Simulation summary

Within HSE06, the KBaHgSb (110) surface (space group F-43m, No. 216) (14.4 Å thick layer) is found to have a computed band gap of 1.1 eV. Within HSE06, the (100) surface of MgSO4 (space group I-4) (10.4 Å film) is found to have a computed band gap of 6.7 eV. Within HSE12, the La3Pd (110) surface (space group Cmcm, No. 63) (3.7 Å thick layer) is found to have a computed band gap of 0.0 eV. Within LDA, barium zirconium oxide (BaZrO3) (space group I4/mcm, No. 140) is found to have a computed band gap of 3.0 eV. When BaZrO3 (cubic perovskite, Pm-3m) is measured, the band gap is 5.3 eV. Within HSE12, the (10-10) surface of Ir2B3 (space group P63/mmc) (8.0 Å film) is found to have a computed band gap of 0.0 eV. ordered GaSe0.5S0.5 (space group Imm2, No. 44) was studied in r2SCAN+D3(BJ), where its computed band gap equals 1.7 eV. the AuAgIn (110) surface (space group I4mm, No. 107) (10.1 Å thick layer) was studied in HSE06, where its computed band gap equals 0.0 eV. The (11-20) surface of Ni2CuAl4 (space group R-3m) (6.1 Å film) was studied in HSE06, where its computed band gap equals 0.0 eV. Within PBEsol+SOC, MnFe7 (space group I4/mmm, No. 139) is found to have a computed band gap of 0.0 eV. Within HISS, the (010) surface of K2Li2ThS4 (space group C2/m) (8.2 Å film) is found to have a computed band gap of 2.8 eV. lanthanum orthoniobate (LaNbO4) (space group I41/a, No. 88) was studied in HSE06, where its computed band gap equals 5.9 eV. Experimentally, LaNbO4 (monoclinic fergusonite, C2/c) has a band gap of 4.35 eV (powder, UV-vis diffuse reflectance). A (110)-oriented film of MgYAuCu (≈7 Å thick, Au → Li substitution at the outermost Au sites) was studied in HISS+SOC, where its computed band gap equals 0.0 eV. the La3Ni2Si3 (110) surface (space group Cmcm, No. 63) (7.6 Å thick layer) was studied in PBEsol, where its computed band gap equals 0.0 eV. Within HSE06, the YSO (110) surface (space group Cmce, No. 64) (5.1 Å thick layer) is found to have a computed band gap of 3.3 eV. Within r2SCAN+SOC, the TiTa5W6 (001) surface (space group Immm, No. 71) (6.8 Å thick layer) is found to have a computed band gap of 0.0 eV. Within optB88-vdW, the PtAl4Si (10-10) surface (space group R-3m, No. 166) (7.3 Å thick layer) is found to have a computed band gap of 0.0 eV.